Task: estimate the hybrid DFT (HSE06) result for N2 Zn1 Zr1 (space group P6<sub>3</sub>mc).
Answer: theoretical band gap 2.99 eV

Q: What does r2SCAN+U give for Ba2 Cr1 O6 U1 (space group Fm-3m)?
A: The largest atomic moment is 2.44 μB, the magnetisation is 0.00 T and the lead of parallel spins over the best other order is -1 meV per magnetic atom.

Q: What does r2SCAN+D4 give for aluminum arsenite (space group R-3)?
A: The formation energy is -2.33 eV/atom.

Q: What does DFT (r2SCAN) give for Ga7 Ni9 (space group I4/mmm)?
A: The density is 8.97 g/cm³, the energy above competing phases is 28 meV/atom, the cohesive energy is 4.22 eV/atom and the states at Fermi level is 0.55 per eV per atom.

Q: What does RPBE give for B2 C2 Y1 (space group P4/mbm) (compare: mixture)?
A: The volume in RPBE is 10.45 Å³ per atom and the formation energy in RPBE is -0.416 eV per atom.

Q: What does DFT (r2SCAN) give for ScMoNi6 (space group Pmm2)?
A: The shear modulus is 78 GPa and the Young's modulus is 207 GPa.

Q: What does r2SCAN+D4 give for Cl1 Ge4 I1 (space group P3m1)?
A: The magnetic moment is 0.00 μB/atom.

Q: What does DFT (r2SCAN) give for F5 K1 Ru1 (space group C2/m)?
A: The magnetic moment is 0.00 μB/atom.

Q: What does r2SCAN+rVV10 give for Mg1 Mn4 Te5 (space group I-4)?
A: The largest atomic moment is 4.35 μB, the magnetisation is 0.00 T and the lead of parallel spins over the best other order is -85 meV per magnetic atom.

In the lab, As1 Li1 Se2 (Cc) shows a band gap of 1.11 eV (powder).
Task: estimate the DD-r2SCANH with spin-orbit coupling result for As1 Li1 Se2 (space group Pnma).
Answer: theoretical band gap 1.66 eV

Task: estimate the DFT (r2SCAN) result for tantalum borate (space group I4<sub>1</sub>/a).
Answer: theoretical least direct gap 3.74 eV

Task: estimate the DFT (r2SCAN) result for Mn1 O6 Ra2 Re1 (space group R-3m).
Answer: volume 14.5 Å³/atom

Q: What does hybrid DFT (HSE06) give for K3TaTe4 (space group I-43m)?
A: The theoretical least direct gap is 1.91 eV.

Q: What does r2SCAN+rVV10 give for Ba2 Bi2 O2 S3 (space group C2/m)?
A: The volume is 24.4 Å³/atom.

Task: estimate the DFT (r2SCAN) result for cesium hexafluoroosmate(IV) (space group P-3m1).
Answer: volume 18.8 Å³/atom

Q: What does r2SCAN+rVV10 give for Li2PtF6 (space group P-31m)?
A: The bulk modulus is 29 GPa.